Calculations on the neutral silver vacancy (VAg) in SrAg₂Ge₂ in I4/mmm (25-atom cell, from the pure elements) with DFT-r2SCAN yield a formation energy of 0.95 eV. Calculations on Pb₃Sn₂SSe₄ (112̄0) in R3m (8.5 Å film) with DFT-PBEsol yield a surface energy per unit area of 0.33 J m-2. With DFT-PBE, we obtain for platinum-site silver (AgPt) in NiAs-type PtSn (6.25% Ag) a density of states N(E) averaged over approximately E_F ± 0.4 eV of 0.407 states/eV per atom. Calculations on MnAu₄ in I4/m with DFT (LDA) yield a magnetization M of 0.81 μB per atom. When it is measured, the saturation moment per atom is 0.83 μB (macroscopic magnetization). Calculations on Zr₂TiS₃Se₃ in P3m1 with PBE+D3(BJ) yield a cell parameter a of 3.621 Å and a unit-cell parameter c of 17.39 Å. Calculations on a 2D slab of TiAsCl in P3m1 (3 layers) with r2SCAN+rVV10 (remark: doubtful) yield an ionization potential of 4.98 eV. Calculations on ScRuGe (101̄0) in P6̄2m (5.9 Å film) with DFT-r2SCAN yield a calculated electronic band gap of 0.00 eV. With DFT-PBEsol, we obtain for hexagonal diamond Si in P63/mmc a calculated largest spacing between adjacent energy levels near the Fermi level of 0.291 eV and a calculated electronic gap between occupied and empty levels of 0.291 eV. In experiments on Si (P63/mmc), the band gap is 1.2 eV (4-layer polytype, optical transmission). Calculations on Ti3MoN2 in Imm2 with PET-OMAD-S (machine-learned potential) yield a bulk modulus B_0 of 192 GPa. Calculations on YS (yttrium monosulfide) in Immm with DFT-PBEsol yield a V/N of 20.3 Å³ per atom. Measurements on YS (Fm-3m) find a volume of 20.65 Å³/atom (diffraction). Calculations on the (11-20) surface of Ga2NP in P3m1 (3.5 Å film) with DFT-PBEsol yield an ionization potential of 5.50 eV. With DFT (LDA), we obtain for Se substituting for S (site 1 of 4) in 8H-ZnS in P63mc (1 in 24) (remark: doubtful: it includes the strain energy of another functional's geometry) an energy of substitution of 0.58 eV. Calculations on PdAuAg₆ in P4/mmm with DFT-PBEsol yield a density of states N(E) averaged over approximately E_F ± 0.4 eV of 0.249 states/eV per atom. Calculations on the (100) surface plane of TiSi (titanium monosilicide) in Cmmm (7.2 Å film) with DFT-PBE (remark: doubtful: it includes the strain energy of another functional's geometry) yield a surface energy per unit area of 1.45 J m-2. Calculations on I substituting for Te (next to 1 Cd and 3 Zn) in CdZnTe2 in R3m (25% I) with DFT-PBEsol yield a calculated largest spacing between adjacent energy levels near the Fermi level of 0.350 eV and a calculated electronic gap between occupied and empty levels of 0.000 eV. Calculations on the neutral nitrogen vacancy (VN) (next to 2 Ge and 1 Si) in Ge₃Si₃N₈ in R3 (28-atom cell, from the pure elements) with DFT-PBE (remark: doubtful: it includes the strain energy of another functional's geometry) yield a formation energy of 2.68 eV.